Simulation summary

## CaGe₂Sn₂ (P3̄m1, no. 164)
DFT-r2SCAN results
average volume per atom: 26.3 Å³ per atom

## Ga₂Y (P6/mmm, no. 191), biaxial ε∥ = +1.2%, (0001) plane
PET-OMAD-S (machine-learned potential) results
average volume per atom: 20.4 Å³ per atom
measured: unstrained Ga2Y (P6/mmm): volume 21.05 Å³/atom (diffraction)

## zinc-blende gallium phosphide (F4̄3m, no. 216), P = 1 GPa
PET-MAD-S 1.6 (machine-learned potential) results
average volume per atom: 20.0 Å³ per atom
measured: GaP (F-43m) at ambient pressure: volume 20.24 Å³/atom (diffraction)

## zinc-blende aluminum arsenide, P = 3 GPa
DFT-PBE results
average volume per atom: 22.5 Å³ per atom
measured: AlAs (F-43m) at ambient pressure: volume 22.67 Å³/atom (diffraction)

## PTO (P4mm, no. 99), biaxial ε∥ = +1.5%, (001) plane
DFT-PBE results
remark: doubtful: it relaxed to a cell whose proportions differ from the given one's by over 8%
average volume per atom: 14.0 Å³ per atom
measured: unstrained PbTiO3 (P4mm): volume 12.68 Å³/atom (298 K, diffraction)

## zinc-blende aluminum phosphide (F4̄3m, no. 216), biaxial ε∥ = -1%, (001) plane
GFN1-xTB (tight binding) results
average volume per atom: 21.3 Å³ per atom

## loellingite iron diarsenide, under uniaxial strain of -1.5% in the [100] direction
PET-MAD-S 1.6 (machine-learned potential) results
average volume per atom: 14.9 Å³ per atom
measured: unstrained FeAs2 (Pnnm): volume 15.24 Å³/atom (diffraction)

## CuAl2-type AgIn₂
DFT-PBEsol results
average volume per atom: 21.8 Å³ per atom
measured: volume 22.17 Å³/atom (diffraction)

## 2H-tin disulfide, biaxial ε∥ = +1%, (0001) plane
PET-MAD-S 1.6+D3(BJ) (machine-learned potential) results
average volume per atom: 23.2 Å³ per atom

## zinc-blende indium phosphide (F4̄3m, no. 216), biaxial ε∥ = +1.5%, (001) plane
RPBE results
average volume per atom: 27.5 Å³ per atom
measured: unstrained InP (F-43m): volume 25.03 Å³/atom (diffraction)

## alpha-rhombohedral boron, biaxial ε∥ = -1.6%, (101̄0) plane
PET-OMAD-S (machine-learned potential) results
average volume per atom: 7.0 Å³ per atom
measured: unstrained B (R-3m): volume 7.32 Å³/atom (diffraction)

## HfMoN (P3m1)
PW91 results
average volume per atom: 13.8 Å³ per atom

## rock-salt scandium monoselenide
DFT-PBEsol results
average volume per atom: 19.7 Å³ per atom
measured: volume 20.09 Å³/atom (diffraction)

## titanium aluminide (P4/mmm, no. 123), periodic 3/3 multilayer
DFT-PBEsol results
average volume per atom: 16.4 Å³ per atom

## gamma-VH2 (Fm-3m)
PET-OMAD-S (machine-learned potential) results
average volume per atom: 6.0 Å³ per atom
measured: volume 6.49 Å³/atom (diffraction)

## B1 strontium telluride
TPSS results
average volume per atom: 37.9 Å³ per atom

## PtSiW (F4̄3m, no. 216)
DFT-r2SCAN results
average volume per atom: 17.1 Å³ per atom

## ScAl3N4 (P3m1)
DFT-r2SCAN results
average volume per atom: 11.4 Å³ per atom

## zinc-blende SiGe (F-43m)
DFT-PBEsol results
average volume per atom: 21.5 Å³ per atom

## MgGeN2 (R-3m)
PW91 results
average volume per atom: 9.7 Å³ per atom

## HfPtRuSi₂ (I4̄m2, no. 119)
PET-OMat-S (machine-learned potential) results
average volume per atom: 15.7 Å³ per atom

## Al₂BInN₄ (P4̄2m, no. 111), under uniaxial strain of +1% in the [001] direction
DFT-PBEsol results
average volume per atom: 10.2 Å³ per atom

## wurtzite zinc sulphide, biaxial ε∥ = -0.8%, (0001) plane
DFT-PBE results
average volume per atom: 20.0 Å³ per atom
measured: unstrained ZnS (P63mc): volume 19.81 Å³/atom (diffraction)

## chalcopyrite zinc silicon arsenide
DFT-PBEsol results
average volume per atom: 21.4 Å³ per atom